Task: estimate the r2SCAN meta-GGA result for Tl2SrPbI6 in C2/m (-3% biaxial strain in the (001) plane).
Answer: theoretical smallest direct gap 2.867 eV

Task: estimate the PBE+D3(BJ) result for PbSb2O6-type SrSb2O6 in P-31m.
Answer: volume 15.0 Å³/atom
Experiment gives it a volume of 14.35 Å³/atom (294 K, diffraction).

Task: estimate the r²SCAN+D3(BJ) result for Cs$_{2}$S in P4$_{2}$/mnm.
Answer: density 3.054 g/cm³, mean distance to the nearest neighbour 3.396 Å, lattice constant a 7.632 Å, lattice constant c 5.561 Å and mean distance from the Cs site to its first shell of neighbours 3.396 Å
Experiment gives Cs2S (Pnma) a density of 4.15 g/cm³ (pycnometric).

Task: estimate the DFT (PBEsol) result for CuMnO$_{2}$ in P$\bar{1}$ (at 10 GPa).
Answer: volume 10.3 Å³/atom
When CuMnO2 (C2/m) at ambient pressure is measured, the volume is 11.38 Å³/atom (diffraction).

Task: estimate the SCAN result for NaNbO$_{2}$ in R$\bar{3}$m (remark: doubtful).
Answer: mean Fermi velocity 3.836 10⁵ m/s

Q: What does SevenNet-0 (machine-learned potential) give for Cu2ZnSnO4 in P-3m1 (+0.75% biaxial strain in the (0001) plane)?
A: The energy relative to the unstrained cell is 0.594 meV/atom and the mean in-plane stress, positive in tension is 0.927 GPa.

Q: What does DFT (PBE) give for ZrAu2 in I4/mmm?
A: The volume is 19.1 Å³/atom.

Task: estimate the SevenNet-l3i5 (machine-learned potential) result for Fe$_{5}$Co$_{3}$ in Im$\bar{3}$m (biaxially strained by -0.8% in the (001) plane).
Answer: energy relative to the unstrained cell 0.068 meV/atom and mean in-plane stress, positive in tension -0.056 GPa

Q: What does MS2 give for zinc-blende HfC (at 12 GPa)?
A: The volume is 14.8 Å³/atom.

Q: What does revPBE give for LaCuHf$_{2}$O$_{6}$ in P4/mmm (with the lattice vectors of LaCuTi$_{2}$O$_{6}$) (remark: doubtful)?
A: The hole mass (harmonic mean over directions) is 2.798 m_e.

Task: estimate the PBEsol0 result for MgCr$_{2}$O$_{4}$ in I4$_{1}$/amd.
Answer: theoretical smallest direct gap 5.165 eV and largest spin moment on one atom 2.443 μB
Experimentally, it has an ordered moment of 1.63 μB (for Cr, neutron powder diffraction). Experimentally, MgCr2O4 (Fd-3m) has a band gap of 2.98 eV (nanostructure).

Q: What does DFT (PBEsol) give for ordered Hf$_{0.5}$Zr$_{0.5}$O$_{2}$ in Pc?
A: The formation energy is -3.63 eV/atom.

Q: What does PBE+U give for GdWO$_{4}$Br in P$\bar{1}$?
A: The largest spin moment on one atom is 6.840 μB.

Task: estimate the SevenNet-0 (machine-learned potential) result for ordered Sn$_{0.125}$Si$_{0.375}$Ge$_{0.5}$ in P$\bar{4}$3m.
Answer: volume 23.4 Å³/atom

Q: What does r2SCAN meta-GGA give for PbSiCSn in P3m1 (remark: doubtful: it includes the strain energy of another functional's geometry)?
A: The formation energy is 0.49 eV/atom.

Q: What does DFT (PBE) give for Ni$_{2}$Cu$_{3}$Al$_{3}$ in P$\bar{6}$m2?
A: The volume is 13.3 Å³/atom.

Task: estimate the DFT (PBEsol) result for NaBr in Fm$\bar{3}$m (with the lattice vectors of NaCl).
Answer: mean electronic relative permittivity 3.146, long-wavelength refractive index (mean over directions) 1.774 and birefringence (extraordinary less ordinary index) 0.000
Measurements on unstrained NaBr (B1, Fm-3m) find a refractive index of 1.6412 (at 589 nm). Measurements on unstrained NaBr (phase not stated) find an electronic permittivity of 2.6 (squared refractive index extrapolated from visible to infinite wavelength).

Q: What does DFT-LDA give for BiSbSTe2 in R3m (-1% biaxial strain in the (0001) plane)?
A: The electron effective mass is 0.17 m_e.

Q: What does DFT (PBEsol) give for Ba$_{2}$LiScO$_{4}$ in P4/mmm (biaxially strained by +0.5% in the (001) plane)?
A: The strain normal to the (001) plane is -0.231 %.

Q: What does DFT (PBEsol) give for cubic perovskite PbTiO$_{3}$?
A: The volume is 12.1 Å³/atom.
As measured, PbTiO3 (P4mm) has a volume of 12.67 Å³/atom (158 K, diffraction).

Task: estimate the DFT (PBEsol) result for Hg$_{6}$S$_{5}$Te in P3m1 (remark: doubtful).
Answer: formation energy -0.15 eV/atom

Task: estimate the RPBE result for CoRu in Pm$\bar{3}$m.
Answer: formation energy 0.35 eV/atom

Task: estimate the MEAM (force field) result for L12 Fe3Pt in Pm-3m (-1% uniaxial strain along [001]).
Answer: energy relative to the unstrained cell 0.295 meV/atom and uniaxial stress, positive in tension -0.724 GPa

Q: What does DFT (PBE) give for Ga$_{2}$AlPAs$_{2}$ in P3m1 (+1.2% strain applied along the [0001] axis) (remark: without LO-TO splitting)?
A: The highest zone-center phonon is 405 cm-1.